| Compound | Space group | Method | Remark | Theoretical bandgap energy [eV] | measured |
|---|---|---|---|---|---|
| hexagonal MoSeS | P-6m2, no. 187 | GFN1-xTB (tight binding) | doubtful: it relaxed to a cell whose proportions differ from the given one's by over 8% | 0.66 | MoSeS (P3m1): optical gap 1.78 eV (film, 1 layer, 0 K, photoluminescence of the neutral exciton) |